DFT results

formula & symmetry & case & method & remark & result & experiment \\
\hline
L12 TaIr3 & - & (311)-oriented surface, 5.9-Å-thick slab & r²SCAN & - & density of states within about 0.2 eV of the Fermi level 1.041 states/eV per atom & - \\
hexagonal CoPd & P-6m2 & (11-20)-oriented surface, 6.6-Å-thick slab & r2SCAN+rVV10 & - & work function 4.52 eV & - \\
cubic MgHfNi4 & F-43m & neutral Hf vacancy, 24-site supercell & HSE06 & - & density of states within about 0.4 eV of the Fermi level 0.523 states/eV per atom & - \\
SiTe2 & - & two-dimensional crystal & HSE06 & - & electron affinity 3.39 eV & - \\
Ti2MoSb & P4/mmm & (110) surface, 9.6 Å film & GGA-PBEsol & - & density of states within about 0.2 eV of the Fermi level 0.894 states/eV per atom & - \\
Cd5ZnSe5Te & Pmm2 & - & HSE06 & - & computed widest gap near the Fermi level 1.300 eV; computed gap between filled and empty levels 1.300 eV & - \\
double perovskite Ba2YOsO6 & - & (110)-oriented surface, 8.8-Å-thick slab & GGA-PBEsol & not the ground state; doubtful & work function 3.30 eV & - \\
tetragonal TmCo2Ge2 & I4/mmm & (100)-oriented surface, 3.9-Å-thick slab & SOGGA & - & net moment 0.46 μB per atom & - \\
trigonal CsMgTlCl6 & P312 & (11-20)-oriented surface, 6.6-Å-thick slab & LDA & - & ionization potential 7.09 eV & - \\
MgY2Sc & - & (110)-cut slab, ~7 Å thick, outermost Mg replaced by Cd & mBEEF & - & work function 2.98 eV & - \\
trigonal Sn4PtS10 & P-3m1 & substitutional Sb on the S site (site 3 of 5), on 1 of 30 sublattice sites & rVV10 & doubtful: the moment doesn't fit the electron count, so bands are partly filled on this k-mesh & net spin moment of the cell 0.750 μB; largest spin moment on one atom 0.172 μB & - \\
monoclinic Sn2Ge3C & Cm & - & r²SCAN & - & lattice constant a 13.10 Å; lattice constant b 3.951 Å; lattice constant c 5.642 Å & - \\
wurtzite CdO & P6_3mc & (11-20)-oriented surface, 7.2-Å-thick slab & GGA-PBEsol & - & electron affinity 5.28 eV & - \\
LuH2O2Cl & P21/m & (010) surface, 6.9 Å film & r²SCAN & - & surface energy 0.60 J/m² & - \\
orthorhombic Ba4GeP & Fddd & - & HSE03 & - & density of states within about 0.4 eV of the Fermi level 0.488 states/eV per atom & - \\
tetragonal SrLaNiO4 & I4mm & - & r²SCAN & - & density of states within about 0.4 eV of the Fermi level 0.119 states/eV per atom; spin polarisation near the Fermi level 93.02 %; largest spin moment on one atom 1.012 μB & - \\
tetragonal V7Si & I4/mmm & (100)-oriented surface, 10.5-Å-thick slab & BEEF-vdW & doubtful: it includes the strain energy of another functional's geometry & surface energy 2.50 J/m² & - \\
orthorhombic Au3Sb2 & Ibam & - & SCAN+rVV10 & doubtful: it includes the strain energy of another functional's geometry & energy of formation -0.06 eV per atom & - \\
Li2NiO2 & - & (0001) film, about 10 Å thick & HSE12 & - & electron affinity 0.76 eV & - \\
orthorhombic HfW2MoSi7As & Cmmm & well-separated dopants & PET-OMAD-S (machine-learned potential) & - & interaction energy of the pair (negative for attraction) 0.040 eV & - \\
CuPN2 & I-42d & Ni substituting for Cu, 1 in 16 & r2SCAN+rVV10 & - & net spin moment of the cell 1 μB; largest spin moment on one atom 0.882 μB & - \\
tetragonal TiNi2Al5 & I4/mmm & (100)-oriented surface, 5.9-Å-thick slab & HSE06 & doubtful: it includes the strain energy of another functional's geometry & surface energy 1.89 J/m² & - \\
Mg2RuH4 & Cmcm & Rh substituting for Ru, 1 in 8 & PET-OMat-S (machine-learned potential) & - & substitution energy -0.06 eV & - \\
trigonal CsCaInBr6 & P312 & (11-20)-oriented surface, 7.2-Å-thick slab & r²SCAN & - & ionization potential 7.09 eV & - \\
BaV2O6 & C2/m & (010) surface, 5.6 Å film & HSE06 & doubtful: it includes the strain energy of another functional's geometry & surface energy 0.14 J/m² & - \\
monoclinic VSn3SSe7 & Cm & two-dimensional crystal, layer number N = 1 & r2SCAN+D3(BJ) & doubtful & work function 5.83 eV & - \\
tetragonal Rb2GeCl4Br2 & I4/mmm & - & PBEsol0 & doubtful & computed widest gap near the Fermi level 3.282 eV & - \\
rhombohedral SiBiTe3 & R-3 & two-dimensional crystal, layer count 3 & HSE06+D3 & - & computed band gap 1.51 eV & bulk SiBiTe3 (R-3): band gap 0.25 eV (infrared absorption edge) \\
tetragonal ZrSnSe4 & I-4 & substitutional Ga on the Sn site, on 1 of 5 sublattice sites & r²SCAN & - & substitution energy 0.56 eV & - \\
monoclinic Ba2SrCaTe4 & P2/m & - & GGA-PBEsol & - & bulk modulus 35 GPa & - \\
B-Ta2O5 & C2/c & (001)-oriented surface, 8.0-Å-thick slab & MS2 & - & ionization potential 8.48 eV & - \\
monoclinic Al5N3As2 & C2 & - & GGA-PBEsol & - & hole mass (harmonic mean over directions) 1.117 m_e & - \\